Computed values

When In5GaSe8 (I-4) is calculated with r2SCAN, the volume is 26.9 Å³/atom.
When Bi2MoO6 (I-42m, No. 121) is calculated with PET-OMat-S (machine-learned potential), the volume is 16.1 Å³/atom. Measurements on Bi2MoO6 (Pca21) find a volume of 13.62 Å³/atom (diffraction).
When Mo2PtSe8V (P2/m, No. 10) is calculated with rev-vdW-DF2, the volume is 20.7 Å³/atom.
We ran MEAM (force field) on Ir (under biaxial strain of -3% in the (110) plane) and found that its volume is 13.6 Å³/atom. Experiment gives unstrained Ir (Fm-3m) a volume of 14.15 Å³/atom (diffraction).
We ran r²SCAN0 on CaH2 (Fm-3m, No. 225) (under biaxial strain of -1% in the (001) plane) and found that its volume is 13.1 Å³/atom. Experiment gives unstrained CaH2 (Pnma) a volume of 12.25 Å³/atom (150 K, diffraction).
When Br3CrH4N (P63, No. 173) is calculated with PBEsol, the volume is 16.4 Å³/atom.
We ran PET-OMat-S (machine-learned potential) on Cr3CuTa2 (R-3m, No. 166) and found that its volume is 13.7 Å³/atom.
When Al2Ga2N3As (P3m1) (-2.4% uniaxial strain along [0001]) is calculated with PBEsol, the volume is 13.2 Å³/atom.
When PdTl2Br4Cl2 (I4/mmm) is calculated with PET-OMAD-S (machine-learned potential), the volume is 27.2 Å³/atom.
We ran SevenNet-0 (machine-learned potential) on MoNi3 (Pmmn) and found that its volume is 11.9 Å³/atom. In the lab, MoNi3 (Pmmn) shows a volume of 11.90 Å³/atom (diffraction).
We ran optB88-vdW on BrHILu (P-3m1, No. 164) and found that its volume is 23.0 Å³/atom.
When GaMnOs6 (P-6m2, No. 187) is calculated with LDA, the volume is 13.3 Å³/atom.
We ran PBEsol on Gd3NbO7 (C2221, No. 20) (under an applied pressure of 15 GPa) and found that its volume is 12.4 Å³/atom.
We ran r2SCAN on Al3O14Si2TaZn3 (P321, No. 150) and found that its volume is 10.6 Å³/atom.
We ran PBEsol on Au2BiK4P (Amm2, No. 38) (-1% [100] uniaxial strain) and found that its volume is 31.1 Å³/atom.
We ran r2SCAN on Cu2Ti (Cmcm, No. 63) and found that its volume is 13.3 Å³/atom.
When Ge2SSe2Sn (P-3m1, No. 164) is calculated with PET-MAD-S 1.6 (machine-learned potential), the volume is 23.2 Å³/atom.
We ran LAK on simple cubic BaBiO3 and found that its volume is 17.2 Å³/atom. Measurements on BaBiO3 (C2/m) find a volume of 16.35 Å³/atom (diffraction).
When Mo2Se6Sn (Cm, No. 8) (under biaxial strain of -0.8% in the (001) plane) is calculated with rev-vdW-DF2, the volume is 22.2 Å³/atom.
We ran optB88-vdW on Cd5HgO6 (C2/m, No. 12) (under biaxial strain of +1.6% in the (001) plane) and found that its volume is 13.6 Å³/atom.
When LiIBr2 (R-3m) is calculated with r2SCAN, the volume is 31.5 Å³/atom.
We ran MACE-MPA-0 (machine-learned potential) on HfO5PbSi (C2/c, No. 15) (under biaxial strain of +1.5% in the (100) plane) and found that its volume is 14.4 Å³/atom.
We ran Vashishta (force field) on SiO2 (Ama2) (at 8 GPa) and found that its volume is 11.9 Å³/atom. Experimentally, SiO2 (P3221) at ambient pressure has a volume of 12.56 Å³/atom (diffraction).
We ran PET-OMat-S (machine-learned potential) on Ga6NSb5 (P3m1, No. 156) and found that its volume is 27.1 Å³/atom.
When Br4HgLi2 (I-4, No. 82) is calculated with r2SCAN, the volume is 29.2 Å³/atom.
We ran CHGNet 0.3.0 (machine-learned potential) on CuLi2S4Sb (Pc, No. 7) (under biaxial strain of -1% in the (001) plane) and found that its volume is 21.2 Å³/atom.
When ZrSi6CGe6 (R3m) is calculated with PBEsol, the volume is 20.0 Å³/atom.
When CH3N3O2S (P-1) (at 0.5 GPa) is calculated with r²SCAN+D3(BJ), the volume is 10.7 Å³/atom. In experiments on CH3N3O2S (P-1) at ambient pressure, the volume is 11.45 Å³/atom (120 K, diffraction).
When Al2B2GaNP4 (Imm2, No. 44) is calculated with PBEsol, the volume is 14.6 Å³/atom.
We ran r2SCAN on ZrPd4Au4 (I4/mmm) and found that its volume is 16.6 Å³/atom.
When Cd2Hg2STe3 (P3m1, No. 156) (under biaxial strain of +1% in the (0001) plane) is calculated with PBEsol, the volume is 32.3 Å³/atom.
We ran optPBE-vdW on GeNiZr (P4/nmm, No. 129) (under an applied pressure of 5 GPa) and found that its volume is 15.6 Å³/atom.